Computed values

| Crystal | Space group | Method | V/N [Å³ per atom] | measured |
|---|---|---|---|---|
| double perovskite Cs2AgInBr6 | - | DFT-PBE | 35.6 | - |
| Mo | Im-3m, No. 229 | DFT-PBE | 15.8 | volume = 15.57 Å³/atom (diffraction) |
| Ca6AuMg | C2/m, No. 12 | DFT-PBEsol | 32.6 | - |
| TiCo5 | R32, No. 155 | PET-OMat-S (machine-learned potential) | 11.4 | - |
| Hf3Co2RuB3 | Amm2 | DFT-PBEsol | 11.9 | - |
| GaAl5AsP5 | Cm | PET-OMat-S (machine-learned potential) | 16.9 | - |
| Li4NiPdAs4 | C2/m | DFT-PBEsol | 17.1 | - |
| ordered PbTe0.25Se0.75 | Pm-3m, No. 221 | PET-MAD-S 1.6 (machine-learned potential) | 31.1 | - |
| BaSc2ZrO6 | Pmc21 | DFT-PBEsol | 12.6 | - |
| VSnSe4 | P2/m, No. 10 | PBE+D3(BJ) | 22.3 | - |
| wurtzite InP | P63mc, No. 186 | DFT-r2SCAN | 25.8 | InP (F-43m): volume = 25.41 Å³/atom (diffraction) |
| SiSe2 | I-42d, No. 122 | PET-MAD-S 1.6 (machine-learned potential) | 26.1 | SiSe2 (Ibam): volume = 28.25 Å³/atom (diffraction) |
| TiO2-II | Pbcn, No. 60 | DFT-PBE | 10.5 | TiO2 (P42/mnm): volume = 10.41 Å³/atom (diffraction) |
| TiGeSi | Fdd2, No. 43 | DFT-PBEsol | 14.6 | - |
| Hg2ZnS3 | Imm2, No. 44 | PET-MAD-S 1.6 (machine-learned potential) | 23.7 | - |
| WAlN2 | P3m1 | DFT-PBEsol | 11.0 | - |
| BaMn2P2 | I4/mmm, No. 139 | PET-OMat-S (machine-learned potential) | 18.6 | volume = 21.29 Å³/atom (diffraction) |
| Hf2ZrS4Se2 | C2/m, No. 12 | PET-OMAD-S+D3(BJ) (machine-learned potential) | 21.1 | - |
| ordered Al0.25In1.75O3 | P1, No. 1 | DFT-PBEsol | 11.8 | - |
| ordered Zn0.5Cd0.5F2 | Cmmm, No. 65 | DFT-PBEsol | 13.5 | - |
| α-quartz SiO2 | P3121 | non-SCC DFTB (tight binding) | 12.3 | volume = 12.55 Å³/atom (diffraction) |
| FeCoSi4 | C2/m, No. 12 | DFT-PBEsol | 12.6 | - |
| In2Al2GaAs4Sb | Cm, No. 8 | DFT-r2SCAN | 26.2 | - |
| ordered ZnS0.6Te0.4 | C2, No. 5 | Stillinger-Weber (force field) | 23.3 | - |